Calculated properties

beta-GaS (P63/mmc), started as P63/mmc by PBEsol+D3 => calculated band gap 1.32 eV [measured: band gap = 2.52 eV (layered hexagonal, photoconductivity spectroscopy)]
CdZn3S4 (P3m1) by PBEsol0 => calculated band gap 3.19 eV [measured: Cd0.25Zn0.75S (alloy, P63mc): band gap = 3.2 eV (film, optical absorption)]
ordered W₀.₂₅Mo₀.₇₅Se₂ (P-6m2), biaxially strained by +1% in the (0001) plane by DFT (PBE) => calculated band gap 0.82 eV
AsLi₃ (Fm-3m) by HSE06@PBE => calculated band gap 1.77 eV
ordered Sn₀.₅Ge₀.₅ (P6₃mc), +1.6% uniaxial deformation along [11-20], cell otherwise fixed by DFT-LDA => calculated band gap 0.00 eV
ordered AgTa₀.₅Nb₀.₅O₃ (R3), in the unit cell of Na₂TaNbO₆ by PBE0@PBE => calculated band gap 4.56 eV
Ga6AlP2As5 (Cm), -1% uniaxial strain along [100] by HSE06@PBE (remark: doubtful: the k-mesh, or the interpolation on it, may be too coarse) => calculated band gap 1.46 eV
SnO2 (P42/nmc) by HSE06 hybrid DFT => calculated band gap 2.15 eV [measured: SnO2 (P42/mnm): band gap = 3.6 eV (300 K, optical)]
ordered Zr₀.₂₅Ti₀.₇₅Si₀.₇₅Ge₀.₂₅ (Pm), in the unit cell of NbTi₃Si₃Ge by DFT (PBE) => calculated band gap 0.00 eV
Sn2GeSi (P-4m2) by WC => calculated band gap 0.00 eV
Bi₂CuO₆Ti (P4mm) by PBE+D3(BJ) => calculated band gap 0.00 eV
A-type O₃Y₂ by GW (G0W0@PBE) => calculated band gap 5.70 eV [measured: O3Y2 (cubic, Ia-3): band gap = 5.6 eV]